Calculated properties

Task: estimate the HSE06 hybrid DFT result for tetragonal MgZr2Al [#123].
Answer: density of states within about 0.2 eV of the Fermi level 0.501 states/eV per atom and mean Fermi velocity 5.231 10⁵ m/s

Q: What does PET-OMat-S (machine-learned potential) give for orthorhombic TiTa3Si2 [#42] (ε_biax = +1% in the (001) plane)?
A: The lowest optical phonon at the zone centre (negative if imaginary) is 100.6 cm⁻¹.

Q: What does DFT (PBEsol) give for Ba2SrAs2 [P-3m1] (remark: without LO-TO splitting)?
A: The highest zone-center phonon is 144 cm-1.

Task: estimate the HSE06 hybrid DFT result for monoclinic ScNbO4 [#12].
Answer: calculated band gap 4.90 eV
Measurements on ScNbO4 (monoclinic wolframite-type, P2/c) find a band gap of 4.8 eV (powder, UV-vis diffuse reflectance).

Task: estimate the HSE12 result for orthorhombic Nb3Pd [#65].
Answer: volume 16.9 Å³/atom

Task: estimate the DFT (PBEsol) result for monoclinic SrTaP2O8 [#12] (ε_biax = +2% in the (001) plane).
Answer: volume 13.7 Å³/atom

Q: What does r2SCAN meta-GGA give for tetragonal As2O3 [#114] (remark: without LO-TO splitting)?
A: The highest zone-center phonon is 806 cm-1.
In the lab, As2O3 (P21/c) shows a highest zone-centre phonon of 814 cm⁻¹ (Raman).

Task: estimate the DFT (PBEsol) result for trigonal In3AlN3P [#156] (remark: without LO-TO splitting).
Answer: highest zone-center phonon 699 cm-1

Q: What does MACE-MPA-0 (machine-learned potential) give for monoclinic Tl2PbI4 [#12]?
A: The shear modulus (Hill average) is 4.77 GPa, the Young's modulus (Hill average) is 12.21 GPa, the Poisson's ratio (Hill average) is 0.280, the longitudinal speed of sound in a polycrystal is 1.638 km/s, the transverse speed of sound in a polycrystal is 0.905 km/s and the elastic Debye temperature is 83.94 K.

Q: What does r2SCAN meta-GGA give for cubic VGe [#198] (remark: without LO-TO splitting)?
A: The highest zone-center phonon is 336 cm-1.

Q: What does MACE-MPA-0 (machine-learned potential) give for monoclinic TaNb3As4O4 [#8]?
A: The shear modulus (Hill average) is 23.30 GPa, the Young's modulus (Hill average) is 63.00 GPa, the Poisson's ratio (Hill average) is 0.352, the longitudinal speed of sound in a polycrystal is 4.326 km/s, the transverse speed of sound in a polycrystal is 2.067 km/s and the elastic Debye temperature is 251.3 K.

Q: What does r2SCAN meta-GGA give for cubic MgY3O [#221] (remark: without LO-TO splitting)?
A: The highest zone-center phonon is 355 cm-1.